Calculated properties

beta-WB (space group Cmcm) by r2SCAN => V/N 10.3 Å3/atom [experimental value: WB (I41/amd): volume = 10.27 Å³/atom (diffraction)]
BaIn2Al2 (space group I4/mmm) by r2SCAN => net magnetization 0.00 μB/atom
PbBiO₂Br (space group I4mm) by r2SCAN => V/N 20.7 Å3/atom
Th₃C₂As (space group P-3m1), compare: mixture by RPBE against the same mixture => E_RPBE(compound) − E_RPBE(competing-phase mixture) 0.0 meV atom⁻¹
Na2CaHg (space group P4mm) by r2SCAN+rVV10 => ρ 3.78 g/cc, ΔE vs. competing phases 39 meV atom⁻¹, atomization energy per atom 1.57 eV/atom, D(E_F) 0.50 per eV per atom
Hf₂Zr₃Ir₃N (space group Cmcm) by r2SCAN => calculated band gap E_g 0.00 eV
MgSc₆S₈ (space group R3m) by r2SCAN => net magnetization 0.00 μB/atom
Li₂Ni₁₂P₇ (space group P-6) by r2SCAN => solar absorptance of a flat surface 42 %, plasmonic FOM (−Re ε/Im ε) at 633 nm 0.13, optical reflectance for 633 nm light 54 %, T_vis (daylight, 10 nm thick film) 28 %, reflectance difference between polarizations at 633 nm 12 points, median-to-maximum ratio of the plasma frequencies along the three principal axes 0.66